Computed values

Within PET-MAD-S 1.6 (machine-learned potential), Cd2HgZn2S5 [Cm] is found to have a formation energy of -0.77 eV/atom.
FeNiPdPt [Pmmm, no. 47] was studied in GGA-PBE (remark: doubtful: it includes the strain energy of another functional's geometry), where its formation energy equals -0.13 eV/atom.
BiTe [P63/mmc] (started as wurtzite) was studied in PET-OMat-S (machine-learned potential) (remark: doubtful: it includes the strain energy of another functional's geometry), where its formation energy equals 0.09 eV/atom. As measured, BiTe (P-3m1) has a formation enthalpy of -0.1762 eV/atom (298 K, EMF of concentration cells).
Within GGA-PBE, BeCd₂Se₃ [P3m1, no. 156] (remark: doubtful: it includes the strain energy of another functional's geometry) is found to have a formation energy of -0.56 eV/atom.
BiO₆Sr₂V [P4/mmm, no. 123] was studied in GGA-PBEsol (remark: not the ground state), where its formation energy equals -2.24 eV/atom.
Within r²SCAN, PtSTe [P6̄m2, no. 187] (remark: doubtful: it includes the strain energy of another functional's geometry) is found to have a formation energy of 0.07 eV/atom.
Within PET-OMat-S (machine-learned potential), Ti3NbNi2Al6 [P2/m] is found to have a formation energy of -0.45 eV/atom.
Within GGA-PBEsol, ordered In₀.₇₅Ga₀.₂₅P [I4̄3m, no. 217] is found to have a formation energy of 0.14 eV/atom.
Within rev-vdW-DF2, Al₃B₅N₈ [Pmm2, no. 25] is found to have a formation energy of -0.97 eV/atom.
LiCaIn2 [F-43m] was studied in r²SCAN (remark: doubtful: it includes the strain energy of another functional's geometry), where its formation energy equals -0.35 eV/atom.
CHfMoN [R3m, no. 160] was studied in GGA-PBEsol (remark: doubtful: it includes the strain energy of another functional's geometry), where its formation energy equals -0.99 eV/atom.
Within SevenNet-l3i5 (machine-learned potential), As₂Ga₆InSb₅ [R3m, no. 160] is found to have a formation energy of -0.16 eV/atom.
CN₂SSr₆ [P4/mmm, no. 123] was studied in PET-OMAD-S (machine-learned potential), where its formation energy equals -0.39 eV/atom.
Within PBE+U, Ca₂K₃O₆V [Fddd, no. 70] is found to have a formation energy of -2.44 eV/atom.
GaMg₁₄Sb [P6̄m2, no. 187] was studied in MACE-MPA-0 (machine-learned potential), where its formation energy equals -0.05 eV/atom.
Se₄VW [P6̄m2, no. 187] was studied in LAK (remark: doubtful: it includes the strain energy of another functional's geometry), where its formation energy equals -0.58 eV/atom.
Within GGA-PBEsol, Cu2AlGaO4 [P-3m1] is found to have a formation energy of -1.74 eV/atom.
Within GGA-PBEsol, La₃O₁₂Sb₅ [I4̄3m, no. 217] is found to have a formation energy of -2.23 eV/atom.
Within RPBE, N₃VW₂ [R32, no. 155] (R32 ordered phase, 42% dissimilar pairs) (remark: doubtful: it includes the strain energy of another functional's geometry) is found to have a formation energy of -0.29 eV/atom.
LiNb₂O₅ [Pmmn, no. 59] was studied in DFT-LDA (remark: doubtful: it includes the strain energy of another functional's geometry), where its formation energy equals -2.94 eV/atom.
Within WC, spinel Co₂MgO₄ (Fd-3m symmetry before optimization) (remark: doubtful: it includes the strain energy of another functional's geometry) is found to have a formation energy of -1.71 eV/atom.
N₈Sc₇Y [P4/mmm, no. 123] was studied in PET-OMat-S (machine-learned potential), where its formation energy equals -1.92 eV/atom.
ordered InSe₀.₇₅S₀.₂₅ [P6̄m2, no. 187] was studied in PBE+D3(BJ), where its formation energy equals -0.50 eV/atom.
Within r²SCAN, Cr2Te3 [R-3] (remark: doubtful: it includes the strain energy of another functional's geometry) is found to have a formation energy of -0.46 eV/atom.
NaBiTi2O6 [R3] was studied in GGA-PBE, where its formation energy equals -2.42 eV/atom.
Within rev-vdW-DF2, CHfPbSe [P3m1, no. 156] is found to have a formation energy of 0.01 eV/atom.
Within PET-OMat-S (machine-learned potential), ordered W₀.₅Mo₀.₅Co₃ [P4/mmm, no. 123] is found to have a formation energy of -0.03 eV/atom.
ordered InTe₀.₅S₀.₅ [R3̄m, no. 166] was studied in PET-OMAD-S (machine-learned potential), where its formation energy equals -0.35 eV/atom.
Within rSCAN, TaW2Mo [P2/m] (remark: doubtful: it includes the strain energy of another functional's geometry) is found to have a formation energy of -0.08 eV/atom.
Nb2S3Se [P3m1] was studied in PBE+D3(BJ), where its formation energy equals -1.10 eV/atom.
Within DFT-LDA, NbS₄W [Cm, no. 8] (remark: doubtful: it includes the strain energy of another functional's geometry) is found to have a formation energy of -1.22 eV/atom.
FeMnNi₆ [P4/mmm, no. 123] was studied in GGA-PBEsol (remark: doubtful: it includes the strain energy of another functional's geometry), where its formation energy equals -0.09 eV/atom.